Simulation summary

Calculations on WPd7 (space group I4/mmm) with r2SCAN yield a CIELAB lightness L* of 84, a redness (a*) of 2, a CIELAB b* of 1 and a C* (CIELAB color) of 2.

Calculations on the Y-Au-In compound Y2AuIn8 (space group #123) with r2SCAN yield a shear modulus μ of 21.1 GPa, a Young's modulus E of 56.8 GPa, a Poisson's ratio σ of 0.35, a ρ of 7.96 g/cc, a bulk modulus of elasticity of 62.1 GPa and a universal anisotropy index (5G_V/G_R + K_V/K_R − 6) of 0.25.

With r²SCAN+U, we obtain for KBaCrO4 (space group Pnma) a m_h* along b of 2.4 m₀, a c-axis hole effective mass of 4.1 m₀ and an a-axis hole mass m_h,a of 6.5 m₀.

With r²SCAN+rVV10, we obtain for Na2LiSnBr6 (space group R3) an in-plane (ab) electron effective mass of 4.0 m₀.

With r2SCAN, we obtain for the La-Y-Cu compound La3YCu2 (space group #26) a Cu 3d electron count per atom (filled states) of 9.6 and a band center ε_3d − E_F of occupied Cu states of -3.21 eV.

With r²SCAN+rVV10, we obtain for C12H15ClN4O3 (space group #2) an effective electron mass at 19° to the a* axis of 6.6 m₀ and an electron m* at 8° relative to [1−11] of 10 m₀.

Calculations on the V-Ru-Ir compound VRuIr2 (space group #40) with r2SCAN yield an ε_2^inter(0.5 eV) of 102, an ε_2^inter(0.75 eV) of 55, an ε_2^inter(1 eV) of 35, an ε_2^inter(1.25 eV) of 43, an ε_2^inter(1.5 eV) of 46 and an ε_2^inter(2 eV) of 47.

With r2SCAN, we obtain for Ca5Sn2 (space group Cccm) an optical absorption per unit volume of a small spherical particle in water between 400 and 700 nm of 16 μm²/μm³ and an optical absorption per unit volume of a small spherical particle in water between 700 and 1350 nm of 3.1 μm²/μm³.

Calculations on CaFeO7P2 (space group #2) with r²SCAN+U yield a ratio of bulk modulus to shear modulus of 2.20, a longitudinal wave velocity of 6.15 km s⁻¹, a transverse sound velocity of 3.27 km s⁻¹, a Debye velocity of 3.66 km s⁻¹, a Debye characteristic temperature of 472 K and a minimum lattice thermal conductivity of 1.3 W/mK.

With HSE06, we obtain for NiFeF4 (nickel iron fluoride) (space group #30) a largest unsigned sphere-projected magnetic moment among iron sites of 3.47 Bohr magnetons and a largest unsigned sphere-projected magnetic moment among nickel sites of 1.76 Bohr magnetons.

Calculations on Y2Pt2Al (space group C2/c) with r2SCAN yield a shear modulus μ of 41.4 GPa, a Young's modulus E of 111 GPa, a Poisson's ratio σ of 0.34, a ρ of 9.51 g/cc, a bulk modulus of elasticity of 115 GPa and a universal anisotropy index (5G_V/G_R + K_V/K_R − 6) of 0.53.

With HSE06, we obtain for CrWN2 (chromium tungsten nitride) (space group #38) a maximum hole effective mass over all directions of 0.72 m₀, an effective hole mass for density of states calculations of 0.17 m₀ and a 300 K effective density of valence-band states N_V of 1.7e+18 cm⁻³.

With r2SCAN, we obtain for CaCoAuP (calcium cobalt gold phosphide) (space group #129) a bulk modulus K of 86 GPa.

Calculations on BaPdAs2 (barium palladium arsenide) (space group #63) with r2SCAN yield an ε_2^inter(3 eV) of 7.9 and an ε_2^inter(5 eV) of 7.1.

Calculations on the Fe-Rh-Zn-Sn compound FeRh4Zn2Sn (space group #123) with r2SCAN yield a CIELAB lightness L* of 79, a redness (a*) of 1, a CIELAB b* of -3 and a C* (CIELAB color) of 3.

With r2SCAN, we obtain for ZnBeSe2 (zinc beryllium selenide) (space group #31) a V_zz(Zn) of -0.97 ×10²¹ V/m², an EFG asymmetry parameter η at the Zn site of 0.03, an unsigned quadrupole coupling constant (QCC) of Zn of 2.87 MHz, a highest Zn NQR frequency of 0.860 MHz, a V_zz(Be) of -0.052 ×10²¹ V/m² and an EFG asymmetry parameter η at the Be site of 0.50.

Calculations on anatase HfO2 (space group #141) with r²SCAN shifted to the HSE06 gap yield a n_o(589 nm) of 1.95 and a refractive index n_c at 589 nm of 1.94. Experimentally, HfO2 (phase not stated) has a refractive index of 1.95 (infrared).

With r2SCAN, we obtain for the Ti-Ni-Rh compound Ti2NiRh2 (space group #36) a spectral position of the reflectivity minimum of 620 nm and a reflectivity at the dip wavelength of 56 %.

With r2SCAN, we obtain for the Mg-Rh-Zn compound MgRhZn4 (space group #51) a plasma energy ħω_p of 5.47 eV, a r.m.s. Fermi speed of 7.58 ×10⁵ m/s, an interconnect figure of merit ρλ of 13.0 ×10⁻¹⁶ Ω m², a lowest plasma frequency ω_p of 4.84 eV, a largest intraband plasma frequency of 6.18 eV and a resistivity × MFP along the best axis of 10.8 ×10⁻¹⁶ Ω m².

Calculations on rocksalt NNd with r2SCAN yield a shear modulus μ of 103 GPa, a Young's modulus E of 250 GPa, a Poisson's ratio σ of 0.22, a ρ of 7.67 g/cc, a bulk modulus of elasticity of 147 GPa and a universal anisotropy index (5G_V/G_R + K_V/K_R − 6) of 0.01. Experimentally, it has a density of 7.69 g/cm³ (cubic, theoretical density) and a bulk modulus of 146 GPa (high-pressure powder X-ray diffraction).

Calculations on Ag2EuF2SrTe2 (space group #99) with r2SCAN yield a Te 5s electron count per atom (filled states) of 1.8, a DOS-weighted average of E − E_VBM over occupied Te 5s states of -12.29 eV, a Te 5p electron count per atom (filled states) of 4.9, a DOS-weighted average of E − E_VBM over occupied Te 5p states of -3.61 eV, a F 2p electron count per atom (filled states) of 5.7 and a DOS-weighted average of E − E_VBM over occupied F 2p states of -7.23 eV.

With r²SCAN+rVV10 shifted to the HSE06 gap, we obtain for BrGaI (space group #1) an optical absorption edge at 1 μm⁻¹ (direct transitions only) of 2.93 eV, a computed onset energy in excess of the band gap E_g of 0.12 eV, an optical absorption edge at 10 μm⁻¹ (direct transitions only) of 3.43 eV, a coefficient of direct absorption for 589 nm light of 0.00 per μm and a photovoltaic efficiency limit of a 0.5 μm film from direct optical transitions of 5.2 %.

With r²SCAN+rVV10, we obtain for C18H17ClO2S (space group #2) an E_f of -0.12 eV per atom.

Calculations on RbCaZrF7 (rubidium calcium zirconium fluoride) (space group #63) with r2SCAN yield a Rb 4p electron count per atom (filled states) of 6.0, a DOS-weighted average of E − E_VBM over occupied Rb 4p states of -6.86 eV, a Zr 4d electron count per atom (filled states) of 1.5, a DOS-weighted average of E − E_VBM over occupied Zr 4d states of -2.80 eV, a F 2p electron count per atom (filled states) of 5.7 and a DOS-weighted average of E − E_VBM over occupied F 2p states of -1.66 eV.

With r2SCAN, we obtain for Y4NiB14 (yttrium nickel boride) (space group #128) a worst-axis ρ_0λ of 47.7 ×10⁻¹⁶ Ω m².

Calculations on Na2Li3AuO4 (sodium lithium gold oxide) (space group #12) with r2SCAN yield an average QTAIM charge of Na of 0.85 e, an average QTAIM charge of Li of 0.89 e, an average QTAIM charge of Au of 0.91 e and an average QTAIM charge of O of -1.32 e.

With r2SCAN, we obtain for the Sc-Rh-Zn compound Sc2RhZn (space group #51) a Sc 3d electron count per atom (filled states) of 2.0, a band center ε_3d − E_F of occupied Sc states of -2.10 eV, a Rh 4d electron count per atom (filled states) of 8.4, a band center ε_4d − E_F of occupied Rh states of -2.87 eV, a Zn 3d electron count per atom (filled states) of 9.9 and a band center ε_3d − E_F of occupied Zn states of -7.33 eV.

With r2SCAN, we obtain for the La-Ir-Zn compound LaIr2Zn3 (space group #191) a ⟨V_Bader⟩(La) of 20.8 Å³, a ⟨V_Bader⟩(Ir) of 21.8 Å³ and a ⟨V_Bader⟩(Zn) of 13.9 Å³.

Calculations on CScTeY (space group #187) with r2SCAN yield a plasma energy ħω_p of 1.99 eV, a r.m.s. Fermi speed of 4.73 ×10⁵ m/s, an interconnect figure of merit ρλ of 63.1 ×10⁻¹⁶ Ω m², a lowest plasma frequency ω_p of 1.03 eV, a largest intraband plasma frequency of 2.32 eV and a resistivity × MFP along the best axis of 46.8 ×10⁻¹⁶ Ω m².

Calculations on the Ti-Ni-Ir-Al compound Ti3Ni2IrAl3 (space group #189) with r2SCAN yield a magnetic moment on the titanium atom of 0.28 Bohr magnetons, a magnetic moment on the nickel atom of 0.27 Bohr magnetons and a magnetic moment on the iridium atom of 0.05 Bohr magnetons.

Calculations on the Ti-Co-Cu compound Ti5Co4Cu (space group #123) with r2SCAN yield a stiffness coefficient c11 of 247 GPa, a stiffness coefficient c12 of 101 GPa, a stiffness coefficient c13 of 115 GPa, a stiffness coefficient c33 of 237 GPa, a stiffness coefficient c44 of 88.0 GPa and a stiffness coefficient c66 of 89.9 GPa.

With r²SCAN+rVV10, we obtain for NbWTe4 (space group Cm) a stiffness coefficient c44 of 39.6 GPa, a stiffness coefficient c55 of 20.2 GPa, a stiffness coefficient c66 of 33.0 GPa, a stiffness coefficient c15 of -1.4 GPa, a stiffness coefficient c25 of -3.8 GPa and a stiffness coefficient c35 of -36.6 GPa.